Simulation summary

## Re3B in Cmcm, at 20 GPa
r²SCAN results
volume: 11.8 Å³/atom
observed: Re3B (Cmcm) at ambient pressure: volume 12.21 Å³/atom (diffraction)

## NdAuPb in P6_3mc
PBEsol results
volume: 25.4 Å³/atom

## ZrS2 in P-3m1, -0.5% biaxial strain in the (0001) plane
GW (G0W0 from PBEsol) results
calculated smallest direct gap: 2.330 eV

## ZrTiO4 in P-4m2, at 4 GPa
PBE results
volume: 10.6 Å³/atom

## NbCrCN in P3m1, (11-20) biaxial strain, ε∥ = +3%, ε⊥ = 0
r²SCAN results
density of states within about 0.2 eV of the Fermi level: 0.161 states/eV per atom
energy relative to the unstrained cell: 41.17 meV/atom
mean in-plane stress, positive in tension: 21.53 GPa

## IrPt2NiSi2 in R-3m, at 4 GPa
LDA results
lattice constant a: 3.325 Å
lattice constant c: 26.63 Å
density: 13.63 g/cm³
mean distance to the nearest neighbour: 2.368 Å
shortest distance from Ir to its first shell of neighbours: 2.686 Å
longest distance from Ir to its first shell of neighbours: 2.686 Å

## In2Ga2SSe3 in P3m1
PBE+D3(BJ) results
lattice constant a: 3.847 Å
lattice constant c: 16.29 Å
density: 5.073 g/cm³
mean distance to the nearest neighbour: 2.541 Å
shortest distance from S to its first shell of neighbours: 2.424 Å
longest distance from S to its first shell of neighbours: 2.424 Å

## LaYO3 in P3m1, ε_biax = +2% in the (0001) plane
PBEsol results
energy relative to the unstrained cell: 8.809 meV/atom
mean in-plane stress, positive in tension: 4.842 GPa

## InGaPAs in P3m1
r²SCAN results
calculated band gap: 0.27 eV

## AuBiSe2 in R-3m
revTPSS results
density of states within about 0.2 eV of the Fermi level: 0.225 states/eV per atom
mean Fermi velocity: 6.072 10⁵ m/s

## TiNb2N3 in I4/mmm
r²SCAN results
formation energy: -1.43 eV/atom

## TiCoCl6 in R3
rVV10 results
density: 2.906 g/cm³
mean distance to the nearest neighbour: 2.382 Å
lattice constant a: 6.091 Å
lattice constant c: 17.05 Å
mean distance from the Co site to its 6 nearest neighbours: 2.441 Å

## PbAl2TiO6 in I-42m, at 15 GPa
PBE results
change in volume: -7.658 %

## hollandite-type MnO2, ferromagnetic configuration
r²SCAN results
volume: 11.3 Å³/atom
observed: MnO2 (I4/m): volume 11.43 Å³/atom (diffraction)

## fcc Ir
GFN1-xTB (tight binding) results
longitudinal speed of sound in a polycrystal: 4.147 km/s
transverse speed of sound in a polycrystal: 2.297 km/s
elastic Debye temperature: 307.3 K
observed: longitudinal speed of sound 5.416 km/s (cubic, 0 K), transverse speed of sound 3.145 km/s (298 K, quasi-isotropic), Debye temperature 420 K (calorimetric, limit T to 0 K)

## PbGe2SiTe5 in Cm
PBE results
density: 5.699 g/cm³
mean distance to the nearest neighbour: 2.720 Å
lattice constant a: 13.92 Å
lattice constant b: 6.042 Å
lattice constant c: 9.515 Å
β of the conventional cell: 132.1 °

## CoFe in Imma, starting from the Imma phase
PBE results
density of states at the Fermi level: 0.657 states/eV per atom
mean Fermi velocity: 3.866 10⁵ m/s
spin polarisation near the Fermi level: -58.08 %
largest spin moment on one atom: 2.701 μB
observed: CoFe (CuZn type, Pm-3m): ordered moment 3 μB (for Fe, ordered state)

## MgGeN2 in R3m, ε_biax = +1.5% in the (0001) plane
MACE-MPA-0 (machine-learned potential) results
lowest optical phonon at the zone centre (negative if imaginary): 153.3 cm⁻¹

## PdReSe4 in P3m1, at 0.5 GPa
rev-vdW-DF2 results
lattice constant a: 3.578 Å
lattice constant c: 11.26 Å
density: 8.090 g/cm³
mean distance to the nearest neighbour: 2.525 Å

## PbGe3Se4 in Pm, ε_biax = +3% in the (001) plane
GLLB-SC results
hole mass (harmonic mean over directions): 0.867 m_e

## InGaS2 in P-6m2
PBE+D3(BJ) results
remark: doubtful
static dielectric constant: 9.4

## YMn2Ge2C in P4/mmm, ferromagnetic (001) planes stacked antiferromagnetically
RPBE results
remark: doubtful: it includes the strain energy of another functional's geometry
energy relative to the ferromagnetic start: 3.57 meV per Mn atom

## InTiF4 in P-43m
HSE06 results
net magnetic moment: 0.17 μB/atom

## LiCuPO4 in R-3
PET-OMat-S (machine-learned potential) results
remark: not the ground state
lowest optical phonon at the zone centre (negative if imaginary): -140.2 cm⁻¹

## tetragonal PbTiO3, at 8 GPa
r²SCAN results
lattice constant a: 3.876 Å
lattice constant c: 3.962 Å
density: 8.454 g/cm³
mean distance to the nearest neighbour: 2.020 Å
shortest distance from O to its first shell of neighbours: 1.819 Å
longest distance from O to its first shell of neighbours: 1.950 Å
observed: PbTiO3 (P4mm) at ambient pressure: density 7.9 g/cm³ (single crystal); PbTiO3 (tetragonal perovskite, P4mm) at ambient pressure: a = 3.902, c = 4.143 Å

## WMo3S8 in Imm2, [100] axis strained uniaxially by -1.5%
PBE+D3(BJ) results
lattice constant a: 3.103 Å
lattice constant b: 24.21 Å
lattice constant c: 5.474 Å
density: 5.881 g/cm³
mean distance to the nearest neighbour: 2.393 Å
shortest distance from S to its first shell of neighbours: 2.391 Å

## InAlTe2 in R-3m
LDA results
remark: doubtful: it includes the strain energy of another functional's geometry
formation energy: -0.29 eV/atom

## YGaAlN3 in P3m1, with the lattice vectors of ScGaAlN3
LDA results
mean electron effective mass: 0.26 m_e

## V2Ag4GaSi in R-3m, with the lattice vectors of Mn2Ag4GaSi
PBEsol results
net magnetic moment: 0.59 μB/atom

## 10H-SiC in P3m1, +2.4% uniaxial strain along [1-100]
GFN1-xTB (tight binding) results
mean electron effective mass: 0.61 m_e
observed: unstrained SiC (α, P63mc): electron mass 0.6 m_e (averaged effective mass)

## cubic perovskite KMgF3
GW (G0W0 from PBE) results
calculated band gap: 11.37 eV

## TaWN2 in P-6m2
LDA results
remark: doubtful: it includes the strain energy of another functional's geometry
formation energy: -1.06 eV/atom